Q: What does CHGNet 0.3.0 (machine-learned potential) give for chalcopyrite AIS (+4.5% shear, axes [100] and [001]) (remark: without LO-TO splitting)?
A: The highest zone-center phonon frequency is 238 cm⁻¹.

Q: What does r²SCAN give for Hf5Cd (P4/mmm) (+2% uniaxial strain along [100], other dimensions held) (remark: without LO-TO splitting)?
A: The highest zone-center phonon frequency is 138 cm⁻¹.

Task: estimate the r²SCAN result for tetragonal ruthenium sesquisilicide (I4/mmm) (remark: without LO-TO splitting).
Answer: highest zone-center phonon frequency 418 cm⁻¹

Task: estimate the PET-OMat-S (machine-learned potential) result for orthorhombic Pb₂Cs₂I₂Cl₃Br (Amm2) (+3.6% shear, axes [100] and [001]) (remark: without LO-TO splitting).
Answer: highest zone-center phonon frequency 205 cm⁻¹

Q: What does GGA-PBEsol give for Sn2GeSi (Cm) (remark: without LO-TO splitting)?
A: The highest zone-center phonon frequency is 246 cm⁻¹.

Task: estimate the r²SCAN result for In4S2Te3Se (P1) (-2% biaxial strain in the (010) plane) (remark: without LO-TO splitting).
Answer: highest zone-center phonon frequency 338 cm⁻¹

Q: What does vdW-DF3-opt1 give for KNaMgTe2 (I-4m2) (remark: without LO-TO splitting)?
A: The highest zone-center phonon frequency is 249 cm⁻¹.

Q: What does GGA-PBEsol give for tetragonal Ag₂PdLiZr₈ (I4/mmm) (+3% shear, axes [100] and [001]) (remark: without LO-TO splitting)?
A: The highest zone-center phonon frequency is 418 cm⁻¹.

Q: What does r²SCAN give for hexagonal Al₃Cu₂Y (P6/mmm) (remark: without LO-TO splitting)?
A: The highest zone-center phonon frequency is 472 cm⁻¹.

Task: estimate the PET-OMAD-S (machine-learned potential) result for rhombohedral AlB₄N₃P₂ (R3m) (remark: without LO-TO splitting).
Answer: highest zone-center phonon frequency 1100 cm⁻¹

When HgS (P3221) is measured, the highest zone-centre phonon is 342 cm⁻¹ (Raman and infrared spectroscopy).
Task: estimate the PET-OMAD-S (machine-learned potential) result for cinnabar (HgS) (P3221) (remark: without LO-TO splitting).
Answer: highest zone-center phonon frequency 329 cm⁻¹

Q: What does DFT-LDA give for BaMgAlSn2 (I-4m2) (remark: without LO-TO splitting)?
A: The highest zone-center phonon frequency is 248 cm⁻¹.

Task: estimate the GGA-PBEsol result for trigonal Zn₅MgS₃Se₃ (P3m1) (biaxially strained by +2.4% in the (0001) plane, cell otherwise fixed) (remark: without LO-TO splitting).
Answer: highest zone-center phonon frequency 341 cm⁻¹

Task: estimate the Stillinger-Weber (force field) result for orthorhombic Zn₃HgCdS₅ (Imm2) (remark: without LO-TO splitting).
Answer: highest zone-center phonon frequency 456 cm⁻¹

Q: What does BEEF-vdW give for trigonal Zn₂HgMgTe₄ (P3m1) (remark: without LO-TO splitting)?
A: The highest zone-center phonon frequency is 261 cm⁻¹.

Q: What does GGA-PBEsol give for monoclinic Pd₄HfLu₃ (Cm) (remark: without LO-TO splitting)?
A: The highest zone-center phonon frequency is 166 cm⁻¹.